{"formula": "tetragonal SrTiO₃", "xc": "DFT (LDA)", "average volume per atom [Å^3/atom]": 11.5, "lab value": "volume 11.84 Å³/atom (diffraction)"}
{"formula": "NiCu", "sg": "Pmmn", "case": "+1.5% equibiaxial strain in (001)", "xc": "rSCAN", "density of states N(E) averaged over approximately E_F ± 0.2 eV [states/eV per atom]": 0.896, "average Fermi velocity [10⁵ m/s]": 2.656, "spin polarization near the Fermi level [%]": -58.45, "largest single-site spin moment (m_max) [μ_B]": 0.419}
{"formula": "BiSb₃S₆", "case": "2D form", "xc": "RPBE", "remark": "doubtful: it relaxed to a cell whose proportions differ from the given one's by over 8%", "formation energy from the elements [eV/atom]": -0.22}
{"formula": "wurtzite BP", "xc": "rSCAN", "remark": "doubtful: it includes the strain energy of another functional's geometry", "formation energy from the elements [eV/atom]": -0.47, "lab value": "BP (F-43m): formation enthalpy -115 kJ/mol (give or take 0.024, from β-rhombohedral boron and white phosphorus, at 298 K, by fluorine combustion calorimetry)"}
{"formula": "LiFe₂CuO₆", "sg": "R32", "xc": "AM05", "remark": "not the ground state", "average volume per atom [Å^3/atom]": 8.8}
{"formula": "cubic perovskite PbSnO3", "sg": "Pm-3m", "xc": "GW (G₀W₀@PBE)", "theoretical VBM–CBM gap [eV]": 2.08, "lab value": "PbSnO3 (Fd-3m): band gap 2.8 eV (powder, UV-vis diffuse reflectance)"}
{"formula": "Ti₆GaAs", "sg": "P6̄m2", "case": "-1% equibiaxial strain in (0001)", "xc": "DFT-PBEsol", "lattice strain perpendicular to the (0001) planes [%]": 0.698}
{"formula": "calcite-type ZnCO₃", "xc": "AM05", "average volume per atom [Å^3/atom]": 9.4, "lab value": "volume 9.39 Å³/atom (diffraction)"}